Simulation summary

formula & space group & case & expt. & method & remark & cell volume per atom [A^3/atom] \\
\hline
europium iridium phosphide (EuIrP) & #198 & - & - & PBE+U & - & 21.2 \\
B6N5As & Cm & - & - & GFN1-xTB (tight binding) & - & 7.2 \\
barium titanium lead oxide (Ba2TiPbO6) & #225 & - & - & WC & - & 14.1 \\
Hg4S2SeTe & #1 & P1 order with 58% unlike pairs & - & DFT-PBEsol & - & 28.5 \\
Pb2AsNbO6 & Amm2 & - & - & MACE-MPA-0 (machine-learned potential) & doubtful: it relaxed to a cell whose proportions differ from the given one's by over 8% & 15.7 \\
zirconium copper selenide (Zr2CuSe4) & #227 & +0.5% biaxial strain in the (110) plane & - & DFT-PBEsol & - & 22.5 \\
ZnSiO3 & #62 & - & ZnSiO3 (C2/c): volume = 11.05 Å³/atom (diffraction) & rigid-ion Morse (force field) & - & 8.6 \\
GeSi2N4 & #160 & +2.4% uniaxial strain along [1-100] & - & CHGNet 0.3.0 (machine-learned potential) & - & 9.2 \\
Ga2Au2SSe3 & #156 & - & - & PBE+D3(BJ) & - & 24.2 \\
Cs2PbCdBr6 & Pmm2 & - & - & SevenNet-l3i5 (machine-learned potential) & - & 39.9 \\
tetragonal perovskite TiBaO3 & - & +0.5% biaxial strain in the (100) plane & unstrained TiBaO3 (P4mm): volume = 12.86 Å³/atom (diffraction) & WC & - & 12.8 \\
indium gallium selenide (In3GaSe4) & #97 & - & - & DFT-PBEsol & - & 25.4 \\